## Y2Pt4ZnAl3 (P-4m2)
SCAN results
calculated Eg: 0.0 eV

## wurtzite zinc monosulfide (P63mc), under biaxial strain of +3% in the (11-20) plane, other dimensions fixed
Stillinger-Weber (force field) results
remark: without LO-TO splitting
highest-frequency Γ mode without LO–TO splitting: 449 cm-1
lab value: unstrained ZnS (F-43m): highest zone-centre phonon = 276.9 cm⁻¹ (inelastic neutron scattering at room temperature)

## AsSbSeTe2 (C2)
DFT (LDA) results
volume per atom: 28 Å^3/atom

## BaCuTe2 (P4/nmm), ε_biax = -0.5% in the (001) plane
hybrid DFT (HSE06) results
calculated Eg: 0.0 eV

## Y6Ir4AgAu (I4/mmm), on the lattice of Y6Cu4AgAu
DFT (r2SCAN) results
elastic stiffness coefficient c33: 133.3 GPa
elastic stiffness coefficient c44: 39.70 GPa
ν (Hill average): 0.340
polycrystalline longitudinal sound velocity: 3.770 km/s
vt (polycrystal): 1.857 km/s
Debye temperature (elastic): 222.7 K

## TaNbI6Br2 (C2)
DFT (LDA) results
remark: doubtful: the gap is so narrow that the bands may be inverted
CBM effective mass: 1.40 m_e

## Ga5P2As2Sb (C2)
M11 results
calculated direct band gap: 5.543 eV

## TiWAl10 (P312), ε_biax = +1% in the (0001) plane
MACE-MPA-0 (machine-learned potential) results
volume per atom: 16 Å^3/atom

## SrIrGe3 (I4mm)
DFT (r2SCAN) results
average DOS within approximately ±0.2 eV of the Fermi level: 0.323 states/eV per atom

## Y6In3O2 (I4/mmm)
AM05 results
average DOS within approximately ±0.4 eV of the Fermi level: 0.570 states/eV per atom

## Cd5HgSSe5 (P3m1)
PET-MAD-S 1.6 (machine-learned potential) results
lowest q = 0 optical phonon frequency ν_opt (minus sign if imaginary): 21.05 cm-1

## Hf2N2Se (P-3m1)
HSE12 results
strong-absorption onset (α = 10 μm⁻¹): 3.882 eV
reflectivity at 589 nm: 23.74 %
real part of the complex refractive index at 589 nm: 2.901
k (589 nm): 0.000
real part of the complex refractive index at 193 nm: 2.717
k (193 nm): 2.199

## chrysene (C18H12)
DFT (LDA) results
CBM effective mass: 1.33 m_e

## titanium triselenide (Cmcm), pressurized to 1 GPa
GFN1-xTB (tight binding) results
average DOS within approximately ±0.2 eV of the Fermi level: 0.284 states/eV per atom

## RbCrSe2 (R-3m)
DFT-PBEsol results
elastic stiffness coefficient c33: 85.49 GPa
elastic stiffness coefficient c44: 29.94 GPa
largest on-site spin moment: 2.998 μ_B
magnetocrystalline anisotropy per atom (positive favours an easy axis over an easy plane): 0.012 meV/atom
magnetocrystalline anisotropy constant K (K > 0 for an easy axis): 0.080 MJ/m³
orbital moment of the most magnetic element: 0.002 μ_B

## Cs2YbBrCl3 (Cmmm)
DFT-PBEsol results
vt (polycrystal): 1.485 km/s
Debye temperature (elastic): 151.5 K

## Mg2GeTe4 (I-42m)
hybrid DFT (HSE06) results
calculated Eg: 1.8 eV

## Ag2CoI4 (P-42m), ↑↑ spin arrangement
r2SCAN+rVV10 results
volume per atom: 36 Å^3/atom

## CuMnO2 (P-1), +2% [100] uniaxial strain
hybrid DFT (HSE06) results
unit-cell parameter a: 2.937 Å
b-axis lattice constant: 3.171 Å
c lattice constant: 5.866 Å
calculated density: 5.308 g/cc
average nearest-neighbour interatomic distance: 1.864 Å
minimum first-shell distance around Mn: 1.929 Å
lab value: CuMnO2 (P-1): a = 2.88 Å (2 K, neutron powder diffraction, on the paper's own axes); unstrained CuMnO2 (crednerite, C2/m): density = 5.49 g/cm³ (calculated from cell)

## C2N4O4Se3 (C2/c)
r2SCAN+D3(BJ) results
calculated density: 3.051 g/cc
average nearest-neighbour interatomic distance: 1.442 Å
unit-cell parameter a: 13.98 Å
b-axis lattice constant: 8.681 Å
c lattice constant: 8.623 Å
lattice angle β of the conventional cell: 127.6 deg

## HgCdSeTe (P3m1)
SevenNet-0 (machine-learned potential) results
volume per atom: 34 Å^3/atom

## C4Cl4S3 (P-1)
HSE06+D3(BJ) results
CBM effective mass: 1.47 m_e

## Ge5Si8C (R3m)
DFT (LDA) results
average DOS within approximately ±0.4 eV of the Fermi level: 0.073 states/eV per atom

## HfCr4Ga3 (P4/mmm)
DFT (r2SCAN) results
volume per atom: 15 Å^3/atom

## CsAlS2 (C2/c)
AM05 results
volume per atom: 32 Å^3/atom

## InAlCl6 (C2)
rev-vdW-DF2 results
lowest q = 0 optical phonon frequency ν_opt (minus sign if imaginary): 78.66 cm-1
strong-absorption onset (α = 10 μm⁻¹): 3.940 eV
reflectivity at 589 nm: 11.34 %
real part of the complex refractive index at 589 nm: 2.016
k (589 nm): 0.000
real part of the complex refractive index at 193 nm: 2.237

## InAl3As3P (Amm2), sheared by +4.5% between the [100] and [001] axes
DFT-PBEsol results
strong-absorption onset (α = 10 μm⁻¹): 2.309 eV
reflectivity at 589 nm: 35.66 %
real part of the complex refractive index at 589 nm: 3.940
k (589 nm): 0.303
real part of the complex refractive index at 193 nm: 1.111
k (193 nm): 2.559

## MgHgSn2P4 (I-4)
DFT (r2SCAN) results
CBM effective mass: 0.09 m_e

## VCu3 (P63/mmc)
PET-OMat-S (machine-learned potential) results
remark: not the ground state
heat of formation: 0.2 eV/atom

## V8Cr (I4/mmm)
BEEF-vdW results
volume per atom: 13 Å^3/atom

## SrCdH4F8 (F222)
hybrid DFT (HSE06) results
remark: doubtful
hole eff. mass (directional harmonic avg.): 2.809 m_e

## Cd3SnS3Te (Amm2)
DFT (r2SCAN) results
reflectivity at 589 nm: 34.85 %
real part of the complex refractive index at 589 nm: 3.140
k (589 nm): 1.462
real part of the complex refractive index at 193 nm: 1.410
k (193 nm): 1.701